Simulation summary

SevenNet-l3i5 (machine-learned potential) run on tetragonal Th3Si2 (thorium silicide) (space group P4/mbm), under biaxial strain of +2% in the (100) plane finished: V/N = 26.2 Å³/atom [expt.: unstrained Th3Si2 (P4/mbm): volume 25.50 Å³/atom (diffraction)]
PBEsol run on AgCd (space group Pm-3m) finished: mean density of states in a window of roughly ±0.2 eV centred on EF = 0.246 states/eV per atom, Fermi velocity averaged over the Fermi surface = 15.60 10⁵ m/s, modulus of rigidity (Hill average) = 19.91 GPa, E_VRH = 55.93 GPa, c11 = 99.96 GPa, c12 = 96.43 GPa